DFT results

r2SCAN run on Ta4Al4Si2C9 (P-3m1) finished: shear modulus = 169 GPa, E-modulus = 410 GPa
r2SCAN run on orthorhombic AlFe5B4 (Pmmm, #47) finished: shear modulus = 150 GPa, E-modulus = 365 GPa
LDA run on rock-salt BaO finished: shear modulus = 40 GPa, E-modulus = 103 GPa; vs expt.: shear modulus = 35.4 GPa
r2SCAN+rVV10 run on cubic RhBiSe (P213, #198) finished: shear modulus = 64 GPa, E-modulus = 163 GPa